Computed values

compound	space group	system	method	remark	mean electron mass [m_e]	measured
YGa5N6	P-3m1, No. 164	-	PBEsol	-	0.25	-
ordered Ge0.5Sn0.5O	P4mm, No. 99	-	rev-vdW-DF2	-	0.28	-
BaCaTi2O6	Fm-3m	+1.5% biaxial strain in the (111) plane, other dimensions held	PBEsol	doubtful: the result may have an error that comes from the set-up or the analysis	0.57	-
W3MoS4Se4	Cm, No. 8	biaxially strained by -1.6% in the (100) plane	GFN1-xTB (tight binding)	doubtful	0.77	-
manganese tungstate	P2/c, No. 13	biaxially strained by +3% in the (100) plane	PBEsol	-	1.67	-
carbon	Fd-3m, No. 227	biaxially strained by -1.5% in the (001) plane	GFN1-xTB (tight binding)	-	0.36	unstrained C (diamond, Fd-3m): electron mass 0.386 m_e (single crystal, conductivity, time-resolved cyclotron resonance)
Pb2Zn2S3Se	P3m1	on the lattice of Cd2Zn2S3Se	GLLB-SC	-	0.61	-
Ba2Ag2CTe	P-6m2	-	LAK	doubtful	0.07	-
Ge2SnN4	P21/m	-	PBE+rVV10L	-	0.16	-
LaLuAl2O6	I-42m, No. 121	biaxially strained by -1.5% in the (001) plane	PBE	-	0.73	-
Zr3GeO8	Pmmm	-	LAK	-	0.39	-
Mg2SnSe3	Immm, No. 71	lattice parameters set to Mg2SnS3 values	PBE	-	0.32	-
Sr3GaNbO7	I4mm, No. 107	-	PBEsol	-	0.42	-
ordered Al0.5Ga0.5N	P3m1, No. 156	-	optB86b-vdW	-	0.24	-
BaSrHf2O6	P4/nbm, No. 125	-	LDA	-	0.54	-
ordered Mg0.4Zn0.6S	R3m, No. 160	biaxially strained by -3% in the (0001) plane	PBE	-	0.20	-
BeCd2HgS4	Pm	-	SCAN	-	0.17	-
In3Al4P3As4	R3m, No. 160	at 4.5 GPa	PBE+D3(BJ)	-	0.36	-
Sn3SSe5	R3, No. 146	-	WC	-	0.26	-
Lu2InGaO6	P-3m1, No. 164	lattice parameters set to Sc2InGaO6 values	PBEsol	-	0.26	-
C5SiN8	I-4	-	PBE	-	0.64	-
ordered In0.5Ga0.5P	R3m, No. 160	biaxially strained by +1% in the (0001) plane	PBE	-	0.06	In0.5Ga0.5P (alloy, F-43m): electron mass 0.092 m_e (film, optically detected cyclotron resonance)
YAg2ScH8	I-4	-	LDA	-	0.45	-
Sc2InAlGaN5	Cm, No. 8	biaxially strained by +3% in the (001) plane	r2SCAN+rVV10	-	0.58	-
lutetium tantalate	Pc, No. 7	-	RPBE	-	1.76	-
β-TaNO	-	uniaxial strain ε = +3% along [100]	PBE	-	1.16	-
gallium phosphide	-	+4.5% [110]/[001] shear strain	PBE+D3(BJ)	-	0.19	GaP (F-43m): electron mass 0.25 m_e (n-type, cyclotron mass, B along [100], pulsed-field cyclotron resonance)
titanium dioxide	P3221, No. 154	-	LAK	-	1.29	TiO2 (anatase, I41/amd): electron mass 1 m_e (single crystal)
CdZn2Te3	P63mc, No. 186	-	PBE+D3(BJ)	-	0.08	-
ZnV2O6	C2	-	PBE	-	3.59	-
GaAlAsP	Pm	-4.5% uniaxial strain along [010]	PBEsol	-	0.31	-
Ca2GeO4	P63mc	-	PBEsol	-	0.42	-